{"formula": "cubic Mg4SnSiO8", "sg": "F-43m", "case": "neutral tin antisite on the magnesium site, 28-atom supercell", "xc": "mBJ", "computed largest eigenvalue gap in the neighborhood of the Fermi level [eV]": 2.364, "computed HOMO-LUMO gap [eV]": 1.771}
{"formula": "orthorhombic ordered Cd0.5Zn0.5O", "sg": "Pmn21", "xc": "DFT (PBEsol)", "unit-cell edge length a [angstrom]": 3.383, "lattice constant b [angstrom]": 6.102, "cell length c [angstrom]": 5.319, "ρ [g/cm^3]": 6.346, "average nearest-neighbor distance [angstrom]": 2.018, "shortest interatomic distance [angstrom]": 1.950}
{"formula": "rocksalt titanium carbide(001) surface", "sg": "Fm-3m", "case": "6.5 Å thin film", "xc": "DFT-LDA", "E_vac − E_F [eV]": 4.87, "experiment": "work function 3.8 eV ((001) face, experiment quoted from Oshima et al.)"}
{"formula": "tetragonal CsKH2F4", "sg": "I422", "xc": "RPBE", "remark": "doubtful", "harmonic mean of the directional hole effective masses [m_e]": 5.001}
{"formula": "rocksalt scandium nitride(110) surface", "case": "12.8 Å thin film", "xc": "DFT (PBE)", "ionization potential (IP) [eV]": 3.34}
{"formula": "Sr2CaF6", "sg": "P-3m1", "case": "(11-20) surface, 5.9 Å film", "xc": "DFT-LDA", "electron affinity [eV]": 1.13}
{"formula": "monoclinic GaNbO4 (gallium niobate)", "sg": "C2/m", "case": "(100) slab, 11.9 Å thin film", "xc": "DFT (PBEsol)", "E_surf [J m-2]": 1.23}
{"formula": "TaW2Mo2", "sg": "C2/m", "case": "(100) surface, 19.4 Å film", "xc": "rev-vdW-DF2", "electronic density of states near the Fermi level (within about 0.2 eV) [states/eV per atom]": 0.626}
{"formula": "rhombohedral InAl4P3As2", "sg": "R3m", "case": "neutral arsenic antisite on the phosphorus site (next to 4 Al), 40-site supercell, all Δμ = 0 relative to the elemental phases", "xc": "revTPSS", "remark": "doubtful: it includes the strain energy of another functional's geometry", "E_f [eV]": 0.23}
{"formula": "trigonal MnNiSeTe(11-20) surface", "sg": "P3m1", "case": "3.9 Å thin film", "xc": "DFT (PBE)", "remark": "doubtful", "electronic density of states near the Fermi level (within about 0.2 eV) [states/eV per atom]": 0.639, "spin polarization near E_F [%]": 77.90, "largest single-site spin moment (m_max) [μB]": 3.705}
{"formula": "hexagonal TiS (titanium monosulfide)", "sg": "P63/mmc", "case": "(10-10) slab, 11.1 Å thin film", "xc": "PET-OMAD-S (machine-learned potential)", "E_surf [J m-2]": 1.08}
{"formula": "monoclinic PtPdTe4(010) surface", "sg": "P21/c", "case": "13.5 Å thin film", "xc": "DFT (PBEsol)", "E_surf [J m-2]": 0.40}
{"formula": "trigonal BiBr3 (bismuth bromide)", "sg": "P-31m", "case": "tellurium atom occupying a bromine lattice site, Te doping level: 5.56%", "xc": "DFT-LDA", "computed largest eigenvalue gap in the neighborhood of the Fermi level [eV]": 1.241, "computed HOMO-LUMO gap [eV]": 0.419}
{"formula": "BN", "sg": "Fmm2", "case": "sheet, 2 layers", "xc": "rev-vdW-DF2", "average nearest-neighbor distance [angstrom]": 1.450, "vertical distance between the top and bottom atoms [angstrom]": 3.340, "mean interlayer distance [angstrom]": 3.339}
{"formula": "SnCSi6", "sg": "Pm", "xc": "GFN1-xTB (tight binding)", "SnSi3–CSi3 mixing energy (P3m1 endmembers as reference) [meV per atom]": -40.53}
{"formula": "rhombohedral Tl3VSe3S", "sg": "R3m", "xc": "TPSS", "remark": "doubtful: it includes the strain energy of another functional's geometry", "enthalpy of formation [eV per atom]": -0.55}
{"formula": "monoclinic W2NbS4Se2", "sg": "Cm", "case": "chlorine atom occupying a sulfur lattice site (site 3 of 4), Cl doping level: 12.5%", "xc": "GFN1-xTB (tight binding)", "electronic density of states near the Fermi level (within about 0.4 eV) [states/eV per atom]": 0.274}
{"formula": "trigonal ordered Cd0.5Mg0.5S", "sg": "P3m1", "case": "neutral oxygen interstitial, 36-atom supercell", "xc": "DFT (PBE)", "displacement d_max of the most displaced host atom [angstrom]": 0.685}
{"formula": "cubic zirconium nitride(110) surface", "case": "6.5 Å thin film", "xc": "rev-vdW-DF2", "E_vac − E_F [eV]": 3.25, "experiment": "ZrN (Fm-3m): work function 3.9 eV"}
{"formula": "rhombohedral ordered InP0.5As0.5(11-20) surface", "sg": "R3m", "case": "8.6 Å thin film", "xc": "HSE06 hybrid DFT", "electron affinity [eV]": 3.82}
{"formula": "SnO", "sg": "Pmn21", "case": "sheet, 4 layers", "xc": "PBE+D3(BJ)", "computed smallest direct gap [eV]": 2.023, "experiment": "bulk SnO (P4/nmm): smallest direct gap 2.5 eV"}
{"formula": "LaLuAl2O6", "sg": "I-42m", "xc": "DFT-LDA", "electron effective mass m* [m_e]": 0.73}
{"formula": "rhombohedral CdI2 (cadmium iodide)", "sg": "R-3m", "case": "2D sheet, 1L", "xc": "r2SCAN+rVV10", "ionization potential (IP) [eV]": 6.61}
{"formula": "trigonal ordered AlSe0.75S0.25", "sg": "P3m1", "xc": "PBE+D3(BJ)", "unit-cell edge length a [angstrom]": 3.686, "cell length c [angstrom]": 16.15}